Compound & Symmetry & Theory & Calculated bandgap [eV] & measured \\
\hline
tetragonal TlInSe2 & I4/mcm & hybrid DFT (HSE06) & 1.21 & band gap = 1.12 eV (thermal gap from electrical transport) \\